Simulation summary

HSE12 gives tetragonal LaAg2Sn2 (I4/mmm) a computed band gap Eg of 0.0 eV.

r²SCAN+rVV10 gives a (11-20)-oriented surface of rhombohedral ordered Zr0.5Ti0.5NiGe (R3m) (film thickness 4.0 Å) a computed band gap Eg of 0.3 eV.

TASK gives the (10-10) surface of AuCoS2 (R-3m) (5.7 Å film) a computed band gap Eg of 0.0 eV.

DFT-PBEsol gives a (11-20)-oriented surface of rhombohedral Pb3SnS3Se (R3m) (film thickness 6.3 Å) (remark: doubtful: the cell's symmetry or starting geometry may have kept it from a lower structure) a computed band gap Eg of 0.4 eV.

HISS gives tetragonal UGeTe (I4/mmm) a computed band gap Eg of 0.0 eV.

DFT (LDA) predicts that monoclinic Hf2TiTaS2Te5Se (Pm) has a computed band gap Eg of 0.0 eV.

DFT-PBEsol gives a sheet of TaMo2S6 (Cm) (2 layers) a computed band gap Eg of 0.0 eV.

DFT-HSE06 gives a (001)-oriented surface of orthorhombic CsBeF3 (P212121) (film thickness 12.9 Å) a computed band gap Eg of 8.2 eV.

HSE12+SOC predicts that a sheet of Pb4O2SBr2 (C2/m) (2 layers) has a computed band gap Eg of 2.5 eV.

HSE12 gives a (100)-oriented surface of orthorhombic Ti5Cu (Cmmm) (film thickness 8.0 Å) a computed band gap Eg of 0.0 eV.

DFT-HSE06 gives trigonal LaAuPH (P3m1) a computed band gap Eg of 0.6 eV.

optB88-vdW gives a (11-20)-oriented surface of trigonal CsYCdBr6 (P312) (film thickness 14.3 Å) a computed band gap Eg of 2.9 eV.

MGGAC gives ZrPtGe (Pnma) a computed band gap Eg of 0.0 eV.

WC gives a (11-20)-oriented surface of rhombohedral MgB (R-3m) (film thickness 4.7 Å) a computed band gap Eg of 0.0 eV.

DFT-r2SCAN gives the (110) surface of ZrRhCuIn (F-43m) (6.8 Å film) a computed band gap Eg of 0.0 eV.

rVV10 predicts that a (100)-oriented surface of tetragonal BaMg2Ge2 (I4/mmm) (film thickness 4.6 Å) has a computed band gap Eg of 0.0 eV.

DFT-r2SCAN predicts that a (10-10)-oriented surface of hexagonal HfMn2 (P63/mmc) (film thickness 12.6 Å) (remark: doubtful: the cell isn't fully relaxed) has a computed band gap Eg of 0.0 eV.

PBEsol+DMFT predicts that orthorhombic FeAl6 (Cmcm) has a computed band gap Eg of 0.0 eV.

DFT-r2SCAN predicts that a (010)-oriented surface of monoclinic Pb4SnSe4Te (Cm) (film thickness 8.7 Å) has a computed band gap Eg of 1.1 eV. In experiments on bulk Pb4SnSe4Te (alloy, Fm-3m), the band gap is 0.14 eV (300 K, handbook value).

DFT-PBEsol predicts that a (001)-oriented surface of orthorhombic HfTiAuN (Cmcm) (film thickness 4.3 Å) has a computed band gap Eg of 0.0 eV.

DFT-HSE06 gives tetragonal ScZrIr2 (P4/mmm) a computed band gap Eg of 0.0 eV.

B3LYP predicts that Tl3AsO4 (P63) has a computed band gap Eg of 3.9 eV.

DFT-HSE06 predicts that a (110)-oriented surface of tetragonal Y5NiAu4 (P4/mmm) (film thickness 9.9 Å) has a computed band gap Eg of 0.0 eV.

HISS+SOC gives a (100)-oriented surface of orthorhombic ordered In0.2Ga0.8As0.2Sb0.8 (Imm2) (film thickness 4.3 Å) a computed band gap Eg of 1.8 eV.